crystal & space group & case & method & remark & result & lab value \\
\hline
SrV$_{2}$PdSe$_{8}$ & P-3, No. 147 & - & LDA+U & - & compression modulus 48 GPa & - \\
Na2TiCrS4 & P2/m & - & DFT-r2SCAN & without LO-TO splitting & highest optical phonon frequency at Γ 341 cm^-1 & - \\
Cr$_{2}$WRh$_{9}$ & P-3m1, No. 164 & - & optB88-vdW & doubtful: it includes the strain energy of another functional's geometry & formation enthalpy -0.16 eV per atom & - \\
HgSiF$_{6}$ & R-3, No. 148 & - & RPA@r2SCAN & - & formation enthalpy -2.68 eV per atom & - \\
ZnGeAs2 & R3m & - & DFT-r2SCAN & metallic, and in good metals electrons carry most of the heat; the lattice part leaves out scattering by electrons, so may be too high & lowest optical phonon frequency at Γ (imaginary shown as negative) 58.95 cm^-1; directionally averaged lattice thermal conductivity κ$_{L}$ at 300 K 14.85 W m-1 K-1; lattice thermal conductivity perpendicular to the c axis at 300 K 16.79 W m-1 K-1; c-axis component of the lattice thermal conductivity tensor at 300 K 10.98 W m-1 K-1; average lattice thermal conductivity of the isotopically pure crystal at 300 K 15.29 W m-1 K-1 & ZnGeAs2 (I-42d): thermal conductivity = 11 W/(m K) (300 K), thermal conductivity = 11.3 W/(m K) (298 K), thermal conductivity = 11 W/(m K) (300 K) \\
Ta$_{2}$Pd & I4/mcm, No. 140 & - & DFT-r2SCAN & - & phonon contribution to the basal-plane electrical resistivity at 300 K 94.90 μΩ cm; c-axis ρ$_{e}$-ph at 300 K 44.12 μΩ cm; e-ph coupling constant 0.789; conduction-electron mean free path at 300 K 2.131 nm & - \\
CrAg$_{3}$Se$_{4}$ & P-43m, No. 215 & - & DFT-r2SCAN & - & lowest optical phonon frequency at Γ (imaginary shown as negative) 25.79 cm^-1 & - \\
Na$_{4}$TlI$_{5}$ & Immm, No. 71 & - & PET-MAD-S 1.6 (machine-learned potential) & - & arithmetic mean of the Voigt and Reuss shear moduli 8.55 GPa; Young's modulus (Voigt–Reuss–Hill average) 22.02 GPa; ν$_{VRH}$ 0.288; v$_{L}$ (polycrystal) 2.562 km s⁻¹; transverse acoustic velocity v$_{T}$ in polycrystalline form 1.399 km s⁻¹; Debye temperature (elastic) 141.5 K & - \\
B2 NiMn & Pm-3m, No. 221 & - & DFT (LDA) & - & volume per atom 11.4 A^3/atom & volume = 13.23 Å³/atom (diffraction) \\
Si & Ia-3, No. 206 & -0.5% equibiaxial strain in (111) & DFT-r2SCAN & - & strain energy 0.635 meV/atom; average in-plane stress (tensile positive) -1.077 GPa & - \\
Mg$_{2}$Zn$_{2}$S$_{3}$Te & Amm2, No. 38 & - & DFT-HSE06 & without LO-TO splitting & highest optical phonon frequency at Γ 381 cm^-1 & - \\
Ir$_{2}$RhCu & Pmm2, No. 25 & lattice fixed to that of Ir$_{2}$RhPt & DFT-HSE06 & - & density of states within about 0.2 eV of the Fermi energy 0.730 states/eV per atom; avg. Fermi velocity v$_{F}$ 4.689 10⁵ m/s & - \\